* (0 0 1) AlAs3Pt7Sr2 surface (space group #119): the study of adsorption in HSE06+D4 (starting from r²SCAN's structures) adsorption energy of CO by HSE06+D4 -1.725 eV
* CuDyIn (space group #189): r2SCAN shear modulus 45 GPa, Young's modulus 115 GPa
* Ni2HfGe (space group Cmcm): r2SCAN mean energy of a set of vacancies 1.68 eV
* Li2MnO4Si (space group #31): r2SCAN flatness of the equilibrium shape 1.73, share of the equilibrium shape on its main form of face 37 %, mean surface energy of the equilibrium shape 0.85 J/m²
* (0 0 1) FeSiTb surface (space group #129): r²SCAN+rVV10 work function 2.65 eV
* Ti4O (space group Pmmm): r2SCAN density 4.88 g/cm³, energy above competing phases 16 meV/atom, cohesive energy 5.52 eV/atom, states at Fermi level 0.66 per eV per atom
* Ti2MoPb (space group P4/mmm): r²SCAN+rVV10 shear modulus 59 GPa, Young's modulus 156 GPa
* HfN3Y2 (space group #71), B interstitial (B(i)): r2SCAN binding energy of one added B atom -3.08 eV, volume that one added B atom takes up 16.3 Å³, change of the cell's net moment with one B atom added 0.00 μB
* B2Ba2O5 (space group #14), O self-interstitial (O(i)): r2SCAN binding energy of one added O atom -0.79 eV, volume that one added O atom takes up 8.0 Å³, change of the cell's net moment with one O atom added 0.00 μB
* ordered Bi2Te2.5S0.5 (space group #166): r²SCAN+rVV10 binding energy of a hydrogen-like donor 0.8 meV, orbital radius of a hydrogen-like donor 151.9 Å, static permittivity that screens a point charge 59.2
* Ba16Cu15O24Tl (space group #8): r²SCANh computed band gap 2.67 eV
* Hf4N3 (space group #160), dilute Sb solute: PBEsol heat of solution of Sb on Hf's site 1.09 eV, heat of solution of Sb on Hf's site at saturation 2.08 eV, change of volume by one atom of Sb on Hf's site 6.1 Å³
* AgRbS3 (space group #15): DD-r²SCANH with spin-orbit coupling excess of the least direct gap over the band gap by DD-r2SCANH 0.43 eV
* (0 0 1) BaNb2O6 surface (space group #55): the study of adsorption in HSE06+D4 (starting from r²SCAN's structures) adsorption energy of CO by HSE06+D4 -0.34 eV
* PbFCl-type ClFSr: HSE06 formation energy -3.41 eV per atom
* AlC2Ta2Zr (space group #194): r2SCAN density 10.03 g/cm³, energy above competing phases 7 meV/atom, cohesive energy 7.46 eV/atom, states at Fermi level 0.24 per eV per atom
* Cs2SeS (space group P31m), (11-20) surface: r2SCAN surface energy 0.19 J/m²
* AlCr3Mn2S8 (space group #166): r2SCAN density 3.53 g/cm³, energy above competing phases -2 meV/atom, cohesive energy 4.30 eV/atom
* rocksalt CsF: r2SCAN volume 27.1 Å³ per atom; vs experimental value: volume = 27.11 Å³/atom (diffraction)
* (10-10) dhcp La surface: r²SCAN+rVV10 surface energy 0.93 J/m²
* AgLa3Se7Sn (space group #173): HSE06 formation energy -1.60 eV per atom
* Ho2SiI2 (space group R-3m): r²SCAN+D4 formation energy -1.33 eV per atom
* Ge2MnTe4 (space group #166): r²SCAN+rVV10 formation energy -0.21 eV per atom
* Ag2F6Se (space group #136): r²SCAN+rVV10 magnetic moment 0.00 μB per atom